C4H10O2SSn (Pnma): calculated and measured properties

Volume. Calculations give 10.76 Å³/atom with r2SCAN+rVV10. Experiment gives 10.96 Å³/atom (293 K, diffraction).